Simulation summary

K4SnO4 (P-1) was studied in DFT (PBEsol), where its electron effective mass m* equals 0.45 mₑ.
Ta5NbN6 (R3) (at 6 GPa) was studied in DFT (PBEsol), where its calculated energy gap equals 0.00 eV.
cubic cesium strontium iodide (Pm3̄m) was studied in B3PW91, where its calculated energy gap equals 4.91 eV.
Within DFT (PBEsol), LN-type zinc tin trioxide is found to have a cell volume per atom of 11.3 Å³ per atom.
trigonal MgMnTe₂ (P3m1) was studied in PET-OMat-S (machine-learned potential), where its bulk elastic modulus equals 36 GPa.
α-manganese monotelluride (+0.8% biaxial strain in the (0001) plane) was studied in DFT-LDA, where its ⟨v_F⟩ equals 2.422 10⁵ m/s, its highest spin magnetic moment among all atomic sites equals 2.668 μB, its strain energy per atom equals 0.521 meV per atom and its average in-plane stress (σ_xx + σ_yy)/2 (tensile > 0) equals 0.728 GPa. When unstrained MnTe (NiAs type, P63/mmc) is measured, the ordered moment is 5 μB (for Mn).
Within MACE-MPA-0 (machine-learned potential), trigonal ordered InP₀.₅Sb₀.₅ (P3m1) (+0.5% biaxial strain in the (0001) plane) is found to have a strain energy per atom of 0.472 meV per atom and an average in-plane stress (σ_xx + σ_yy)/2 (tensile > 0) of 0.483 GPa.
tetragonal ordered Zr₀.₅Ti₀.₅N (P4/mmm) was studied in MACE-MPA-0 (machine-learned potential), where its modulus of rigidity (Hill average) equals 124.9 GPa, its Young's modulus (Voigt–Reuss–Hill average) equals 321.9 GPa, its c11 equals 417.3 GPa, its c12 equals 206.7 GPa, its c13 equals 140.0 GPa and its c33 equals 480.2 GPa.
monoclinic ordered SnS₀.₂₅Se₀.₇₅ (Pm) (at 2 GPa) was studied in rev-vdW-DF2, where its a equals 4.301 Å, its b equals 4.128 Å, its unit cell dimension c equals 11.36 Å, its D_calc equals 6.125 g/cm^3, its average nearest-neighbor distance ⟨d_NN⟩ equals 2.724 Å and its average distance from the Sn site to its 3 nearest neighbors equals 2.773 Å.
cubic ordered GaP₀.₈₇₅As₀.₁₂₅ (F4̄3m) (+1.5% biaxial strain in the (111) plane) was studied in DFT-LDA, where its calculated energy gap equals 0.89 eV.
Within DFT (PBEsol), trigonal Li₂SnGa₂As (P3m1) is found to have a near-Fermi-level density of states (DOS, window half-width ≈ 0.2 eV) of 0.292 states/eV per atom.
rhombohedral ordered Ga₁.₅Al₀.₅O₃ (R3) (+2% biaxial strain in the (0001) plane, other dimensions held) was studied in HSE06@PBE, where its calculated minimum direct band gap equals 4.249 eV. When Ga1.5Al0.5O3 (alloy, monoclinic beta, C2/m) is measured, the band gap is 5.15 eV (film, XPS energy loss onset).
cubic calcium hafnium oxide was studied in PET-MAD-S 1.6 (machine-learned potential), where its cell volume per atom equals 13.6 Å³ per atom.
monoclinic ordered Ga₀.₅Al₀.₅As (Cm) (-1.6% biaxial strain in the (100) plane) was studied in DFT (PBEsol) (remark: doubtful), where its electron effective mass m* equals 0.11 mₑ.
Within DFT (PBEsol), CuPbF6 (P-1) is found to have an a of 5.366 Å, a b of 5.373 Å, a unit cell dimension c of 5.608 Å, a D_calc of 5.415 g/cm^3, an average nearest-neighbor distance ⟨d_NN⟩ of 1.973 Å and a minimum first-shell distance around F of 1.940 Å.
rocksalt zinc monoxide (-2% biaxial strain in the (110) plane) was studied in rigid-ion Morse (force field), where its strain energy per atom equals 9.208 meV per atom and its average in-plane stress (σ_xx + σ_yy)/2 (tensile > 0) equals -8.402 GPa.
tetragonal cupric selenide (P4/nmm) was studied in DFT (r2SCAN), where its near-Fermi-level density of states (DOS, window half-width ≈ 0.2 eV) equals 0.676 states/eV per atom and its ⟨v_F⟩ equals 4.518 10⁵ m/s.
Within HSE06@PBE, Al4Sb3As (Amm2) is found to have a calculated minimum direct band gap of 1.004 eV.
Within DFT (PBEsol), hexagonal CdIn₂SiO₆ (P6̄m2) is found to have an E_form of -1.57 eV/atom.
monoclinic elemental sulfur (C2/m) was studied in PBE+D3(BJ) (remark: doubtful), where its near-Fermi-level density of states (DOS, window half-width ≈ 0.2 eV) equals 0.397 states/eV per atom.
FeTaO4 (P2/c) was studied in DFT (PBEsol), where its E_form equals -2.15 eV/atom.
cubic Fe₃Sn (Fm3̄m) was studied in MACE-MPA-0 (machine-learned potential), where its modulus of rigidity (Hill average) equals 50.46 GPa, its Young's modulus (Voigt–Reuss–Hill average) equals 137.1 GPa, its c11 equals 191.0 GPa, its c12 equals 146.0 GPa, its c44 equals 85.91 GPa and its Voigt-Reuss-Hill Poisson ratio ν_VRH equals 0.358.
Within PET-OMat-S (machine-learned potential), Cu5Cl4Br (I4/mmm) is found to have a cell volume per atom of 17.3 Å³ per atom.
Within DFT (PBEsol), fluorite-type PtSn₂ (Fm3̄m) (-2.4% biaxial strain in the (001) plane, other dimensions held) is found to have an average nearest-neighbor distance ⟨d_NN⟩ of 2.749 Å, a minimum first-shell distance around Sn of 2.749 Å and a d_max from Sn to its first coordination shell of 2.749 Å.
rhombohedral ordered Al₀.₂Sc₀.₈N (R3̄m) (+2% biaxial strain in the (0001) plane, other dimensions held) was studied in DFT (r2SCAN), where its calculated energy gap equals 0.54 eV.
Within TPSS, tetragonal TaNbV₂O₁₀ (P4) is found to have a calculated energy gap of 1.89 eV.
Within DFT (PBEsol), orthorhombic molybdenum tetraboride (Immm) is found to have an a of 2.942 Å, a b of 4.952 Å, a unit cell dimension c of 5.759 Å, a D_calc of 5.508 g/cm^3, an average nearest-neighbor distance ⟨d_NN⟩ of 1.861 Å and a minimum first-shell distance around B of 1.775 Å. As measured, MoB4 (P63/mmc) has a density of 6.176 g/cm³.
austenite (elemental iron) was studied in PET-OMat-S (machine-learned potential) (remark: not the ground state), where its bulk elastic modulus equals 105 GPa. In the lab, it shows a bulk modulus of 127 GPa (fcc, zero-pressure term of linear pressure fit, synchrotron X-ray diffraction).
Ca2BiNbO6 (Amm2) was studied in SevenNet-0 (machine-learned potential), where its modulus of rigidity (Hill average) equals 9.31 GPa, its Young's modulus (Voigt–Reuss–Hill average) equals 26.03 GPa, its Voigt-Reuss-Hill Poisson ratio ν_VRH equals 0.398, its isotropic aggregate V_P equals 3.918 km/s, its S-wave velocity of the polycrystalline material equals 1.610 km/s and its Debye temperature from elastic wave velocities equals 193.3 K.
Pb6Cd2S3Se5 (Pm) was studied in PET-OMAD-S (machine-learned potential), where its modulus of rigidity (Hill average) equals 21.02 GPa, its Young's modulus (Voigt–Reuss–Hill average) equals 55.91 GPa, its Voigt-Reuss-Hill Poisson ratio ν_VRH equals 0.330, its isotropic aggregate V_P equals 3.241 km/s, its S-wave velocity of the polycrystalline material equals 1.632 km/s and its Debye temperature from elastic wave velocities equals 184.5 K.
orthorhombic TiW₂CN₂ (Amm2) was studied in PET-OMat-S (machine-learned potential), where its cell volume per atom equals 10.3 Å³ per atom.
monoclinic InAl₂As₃ (Cm) was studied in DFT (PBEsol), where its orientationally averaged effective hole mass (harmonic average) equals 0.196 mₑ.